Computed values

With HSE06 hybrid DFT, we obtain for lutetium nickel borocarbide (I4/mmm) (+1.5% uniaxial strain along [001], other dimensions held) a near-Fermi-level density of states (DOS, window half-width ≈ 0.2 eV) of 0.417 states/eV per atom, a strain energy of 1.915 meV atom⁻¹ and a uniaxial stress σ (positive in tension) of 4.364 GPa. With PET-MAD-S 1.6+D3(BJ) (machine-learned potential), we obtain for Bi2Se2ICl (Cm) a Voigt–Reuss–Hill shear modulus of 10.55 GPa, a Young's modulus E in the Hill approximation of 26.51 GPa, a maximum phonon frequency at Γ (simulation cell) of 195.4 cm-1, an excess enthalpy over a mechanical mixture of P63mc BiSeI and P63mc BiSeCl of 8.607 meV atom⁻¹ and a ν_VRH of 0.256. Calculations on Al2SSe2 (C2/m) with r2SCAN meta-GGA yield an electron effective mass m* of 0.45 mₑ. Calculations on Ca4SeTe3 (Cmmm) with DFT-LDA yield a softest optical mode frequency at q = 0 (negative if unstable) of 60.14 cm-1. Calculations on Li2MgZnN2 (R3m) (+1.5% shear strain between [11-20] and [1-100]) with r2SCAN+D4 (remark: without LO-TO splitting) yield a maximum zone-center phonon frequency (no LO-TO splitting) of 573 cm-1. With DFT (PBEsol), we obtain for MgHgZn2Te4 (magnesium mercury zinc telluride) (P3m1) a softest optical mode frequency at q = 0 (negative if unstable) of 20.34 cm-1. Calculations on the Co-Ga compound Co5Ga (Cmmm) with MACE-MPA-0 (machine-learned potential) yield a formation energy of -0.06 eV atom⁻¹. Calculations on chalcopyrite silver gallium sulfide (+0.75% uniaxial strain along [001]) with WC yield a strain energy of 0.108 meV atom⁻¹ and a uniaxial stress σ (positive in tension) of 0.234 GPa. Calculations on Sn3Pb3Si2 (P3m1) (+1% biaxial strain in the (0001) plane, other dimensions held) with HSE06 hybrid DFT yield a computed VBM–CBM gap of 0.00 eV. Calculations on Mo5Cu (P4/mmm) with r2SCAN meta-GGA yield a ρ(300 K) of 40.2 micro-ohm cm. Calculations on the Zr-Ir-Pt-Zn compound ZrIrPtZn (I-4m2) with PET-OMat-S (machine-learned potential) yield a softest optical mode frequency at q = 0 (negative if unstable) of 115.2 cm-1. With DFT (PBEsol), we obtain for BeZn2CdSeTe3 (Pm) (at 2 GPa) (remark: without LO-TO splitting) a maximum zone-center phonon frequency (no LO-TO splitting) of 487 cm-1. With r2SCAN meta-GGA, we obtain for the Mo-Nb compound Mo3Nb (Cmcm) (on the lattice of Ta3Nb) a near-Fermi-level density of states (DOS, window half-width ≈ 0.2 eV) of 0.485 states/eV per atom. Calculations on Lu2AuCuGe2 (P3m1) with DFT (PBEsol) yield a near-Fermi-level density of states (DOS, window half-width ≈ 0.2 eV) of 0.159 states/eV per atom, a Voigt–Reuss–Hill shear modulus of 59.43 GPa, a Young's modulus E in the Hill approximation of 150.6 GPa, a stiffness matrix element C11 of 197.5 GPa, a stiffness matrix element C12 of 98.28 GPa and a stiffness matrix element C13 of 60.83 GPa. Calculations on aluminum niobate (Cmmm) (+2% biaxial strain in the (100) plane) with DFT (PBEsol) yield a strain energy of 14.09 meV atom⁻¹ and an average of the two in-plane principal stresses (tension taken as positive) of 10.61 GPa. With TM, we obtain for AuAlS2 (gold aluminum sulfide) (I-42d) a volume of 20.5 Å³/atom. Calculations on the Sc-Ru compound Sc4Ru (I4/m) with HSE06 hybrid DFT yield a near-Fermi-level density of states (DOS, window half-width ≈ 0.2 eV) of 0.624 states/eV per atom. With DFT (PBEsol), we obtain for double perovskite Sr2AlTaO6 (Fm-3m) (+1% biaxial strain in the (110) plane) a strain energy of 2.707 meV atom⁻¹ and an average of the two in-plane principal stresses (tension taken as positive) of 3.636 GPa. With DFT (PBEsol), we obtain for Ti2NbTa3N6 (R3) a volume of 10.3 Å³/atom. Calculations on Rb4OBrI (I4mm) with r2SCAN meta-GGA yield an electron effective mass m* of 0.38 mₑ. Calculations on SnHfV2S8 (tin hafnium vanadium sulfide) (P2/m) with HSE06+D3(BJ) (remark: doubtful: the cell isn't fully relaxed) yield a volume of 19.3 Å³/atom. With SG4, we obtain for KZrF5 (Immm) a Voigt–Reuss–Hill shear modulus of 12.11 GPa, a Young's modulus E in the Hill approximation of 31.53 GPa, a ν_VRH of 0.302, a longitudinal sound velocity v_l (polycrystalline) of 4.066 km/s and a polycrystalline transverse sound velocity of 2.165 km/s. With optB88-vdW, we obtain for La2RhGe (lanthanum rhodium germanide) (Amm2) a formation energy of -0.83 eV atom⁻¹. With HSE06 hybrid DFT, we obtain for hexagonal Al4SiC4 (+1% uniaxial strain along [1-100]) a computed smallest direct gap of 2.616 eV, a strain energy of 1.168 meV atom⁻¹ and a uniaxial stress σ (positive in tension) of 3.348 GPa. When unstrained Al4SiC4 (hexagonal wurtzite-type Al4SiC4, P63mc) is measured, the smallest direct gap is 3.2 eV (phase modulated spectroscopic ellipsometry).